Crystal & Space group & System & Method & Remark & Result & experimental value \\
\hline
Zr$_{3}$Tc$_{2}$Zn & P$\bar{3}$m1 & - & DFT (r2SCAN) & - & bulk modulus 157 GPa & - \\
MgLaGeSi & I4$_{1}$/amd & - & DFT (r2SCAN) & - & ratio of the second-greatest to the greatest of the three principal plasma energies 1; share of sunlight that a flat surface absorbs 46 %; transmittance of daylight through a film 10 nm thick 23 %; plasmonic quality −ε1/ε2 at 633 nm 0.00; reflectance at 633 nm 50 %; contrast of the reflectance between polarisations at 633 nm 9 points & - \\
In$_{4}$RhMg & I4/mcm & - & DFT (r2SCAN) & - & bulk modulus 71 GPa & - \\
Ti4WC5 & R-3m & - & linear response in r2SCAN & - & electron-phonon coupling λ 0.60 & - \\
Dy$_{2}$O$_{3}$ & Ia$\bar{3}$ & - & hybrid DFT (HSE06) & 4f levels left out & theoretical least direct gap 5.55 eV & band gap 4.9 eV (optical edge) \\
Sc$_{5}$O$_{7}$ & C2/m & - & isotropic Eliashberg theory in r2SCAN & - & superconducting temperature by isotropic Eliashberg theory in r2SCAN, with any correction for spin-orbit coupling 0.0 K & - \\
Hf$_{5}$MgN$_{6}$ & C2/m & - & DFT (r2SCAN) & - & least plasma energy over polarisations 5.06 eV; ratio of the second-greatest to the greatest of the three principal plasma energies 0.90; share of sunlight that a flat surface absorbs 26 %; transmittance of daylight through a film 200 nm thick 0.00 %; plasmonic quality −ε1/ε2 at 555 nm 2.58; reflectance at 555 nm 80 % & - \\
Ru$_{2}$Ta & Pnma & - & Eliashberg theory (on r2SCAN's linear response, with PBEsol's spin-orbit correction) & - & product of λ and the phonons' mean square energy in r2SCAN, with any correction for spin-orbit coupling 165 meV²; logarithmic mean energy of the phonons that couple in r2SCAN, with any correction for spin-orbit coupling 17.3 meV & - \\
SnIn$_{2}$ZnSb$_{4}$ & I$\bar{4}$2m & temperature: 300, grain: 20 & Boltzmann equation in PET-MAD, on a structure that the potential relaxed and DFT didn't & - & mean width of the phonons, as a share of their frequency, at 300 K by the Boltzmann equation in a learned potential 0.87 %; share of the lattice thermal conductivity that is tunnelling between modes at 300 K by the Boltzmann equation in a learned potential 0.85 %; share of the heat-carrying phonons' scattering that is by four-phonon collisions at 300 K by the Boltzmann equation in a learned potential 14.9 %; free path beyond which half of the heat is carried at 300 K by the Boltzmann equation in a learned potential 200.2 nm & - \\
ZnMg$_{3}$Se$_{4}$ & P$\bar{4}$3m & - & DFT (r2SCAN) & - & theoretical band gap 2.80 eV & - \\
In$_{2}$MgLi$_{5}$ & R$\bar{3}$m & (01$\bar{1}$8)-oriented surface & DFT (r2SCAN) & - & surface energy 0.69 J/m2 & - \\
CsRuSe2 & C2/c & - & DFT (r2SCAN) & - & largest atomic moment 1.15 μB; magnetisation 0.00 T; lead of parallel spins over the best other order -52 meV per magnetic atom & - \\